PBEsol run on C54-titanium disilicide, [010] axis strained uniaxially by +1.5% finished: d_max from Si to its first coordination shell = 2.793 angstrom, average transverse strain = -0.091 %
optB88-vdW run on tungsten trisulphide (WS3) (Pm-3m), +3% (001) biaxial strain finished: mean biaxial stress (tension positive) = 5.765 GPa
HSE06 run on Lu2CH2 (I-4m2) finished: calculated band gap E_g = 1.18 eV
HSE06 run on ScAlSi2O7 (C2), -0.75% (100) biaxial strain finished: calculated band gap E_g = 6.48 eV
MACE-MPA-0 (machine-learned potential) run on CuZn3O4 (Cm) finished: E_form = -1.29 eV/atom
LAK run on ordered Hf0.5Zr0.5N (P-6m2), [1-100] axis strained uniaxially by +1% finished: electronic density of states near the Fermi level (within about 0.2 eV) = 0.253 states/eV per atom, elastic strain energy = 1.588 meV/atom, uniaxial stress (tension positive) = 4.394 GPa
HSE03 run on BaSrHfTiO6 (Pmmm), +2% (100) biaxial strain finished: calculated band gap E_g = 3.55 eV
revTPSS run on NaH2N (I-4), at 2 GPa finished: calculated band gap E_g = 2.52 eV
PBEsol run on NaHgSb (P63/mmc) finished: volume = 28.5 Å³/atom
PBEsol run on Pb3Si5 (Amm2), [001], [010] shear strain component = +2.4% finished: average nearest-neighbor distance ⟨d_NN⟩ = 2.480 angstrom, shortest Si–neighbor distance in the first coordination shell = 2.368 angstrom, d_max from Si to its first coordination shell = 2.756 angstrom
LDA run on Ti3CN2 (P-3m1) (remark: without LO-TO splitting) finished: maximum zone-center phonon frequency (no LO-TO splitting) = 679 1/cm
SevenNet-l3i5 (machine-learned potential) run on CuAsO (Pnma) finished: VRH shear modulus G = 16.15 GPa, Young's modulus (Voigt–Reuss–Hill average) = 44.56 GPa, Poisson's ratio from the Hill-averaged bulk and shear moduli = 0.379, longitudinal sound velocity v_l (polycrystalline) = 3.799 km s⁻¹, speed of sound (shear waves, polycrystal) = 1.676 km s⁻¹, Debye temperature from elastic wave velocities = 229.0 K
PBE run on HfPbSi2O8 (I-4m2) finished: harmonic mean of the directional hole effective masses = 2.493 m₀
PBE+D3(BJ) run on WMoS2Se2 (P3m1), -1% (0001) biaxial strain finished: volume = 18.1 Å³/atom
r2SCAN run on TaNb3As2N2 (Pmm2) finished: lowest zone-centre optic mode frequency (negative when imaginary) = 69.81 1/cm
PBEsol run on nickel monosilicide (NiSi) (Pmmn) finished: speed of sound (shear waves, polycrystal) = 3.497 km s⁻¹, Debye temperature from elastic wave velocities = 519.3 K; vs experiment: NiSi (Pnma): Debye temperature = 497 K (single crystal, calorimetric, T^3 term of the low-temperature specific heat)
LDA run on FePdB2 (Pmc21) finished: volume = 8.7 Å³/atom
optB88-vdW run on TaWN2 (P-6), at the lattice parameters of TaNbN2 finished: electronic density of states near the Fermi level (within about 0.4 eV) = 0.486 states/eV per atom
r2SCAN run on In3Te2S (I4/mmm), at 3 GPa finished: volume = 26.4 Å³/atom
PW91 run on KSbS2 (R-3m) (remark: doubtful) finished: harmonic mean of the directional hole effective masses = 1.447 m₀
PBE run on ordered Ge0.7Sn0.3 (Imm2) (remark: doubtful) finished: electronic density of states near the Fermi level (within about 0.2 eV) = 0.043 states/eV per atom
PBE run on Ag2CuSn (Pm) finished: electronic density of states near the Fermi level (within about 0.2 eV) = 0.284 states/eV per atom
PBE+D3(BJ) run on chromium difluoride (CrF2) (P21/c), -1.2% (100) biaxial strain finished: net magnetic moment μ = 1.33 μ_B/atom
PET-OMat-S (machine-learned potential) run on CuRh2O4 (Fd-3m), +1.5% uniaxial strain along [110], other dimensions held finished: elastic strain energy = 1.743 meV/atom, uniaxial stress (tension positive) = 3.280 GPa
PW91 run on Au2CuInBi (P3m1) finished: electronic density of states near the Fermi level (within about 0.2 eV) = 0.371 states/eV per atom
LDA run on vanadium monoselenide (VSe) (Fm-3m), initial space group R-3m (remark: not the ground state; doubtful: it includes the strain energy of another functional's geometry) finished: E − E_rocksalt = 0.63 meV/atom
r2SCAN run on WSSe, nanosheet, at the lattice parameters of PtSSe (remark: doubtful) finished: electronic density of states near the Fermi level (within about 0.2 eV) = 0.469 states/eV per atom
PBEsol run on rock-salt InSb (Fm-3m) (remark: without LO-TO splitting) finished: maximum zone-center phonon frequency (no LO-TO splitting) = 108 1/cm; vs experiment: InSb (F-43m): highest zone-centre phonon = 184.8 cm⁻¹
r2SCAN run on InAg3O2 (Cmme), at 2 GPa finished: volume = 17.5 Å³/atom
vdW-DF-cx run on Pb2HfNbO6 (P4/mmm) (remark: doubtful: it includes the strain energy of another functional's geometry) finished: E_form = -2.55 eV/atom
r2SCAN+D3(BJ) run on lithium metaarsenate (LiAsO3) (R3m) finished: CBM effective mass = 0.41 m₀
PET-MAD-S 1.6 (machine-learned potential) run on Na2AgBiSb2 (P-4m2) (remark: doubtful: it relaxed to a cell whose proportions differ from the given one's by over 8%) finished: VRH shear modulus G = 4.30 GPa, Young's modulus (Voigt–Reuss–Hill average) = 12.17 GPa, elastic constant C11 = 27.59 GPa, elastic constant C12 = 18.41 GPa, elastic constant C13 = 27.03 GPa, elastic constant C33 = 38.91 GPa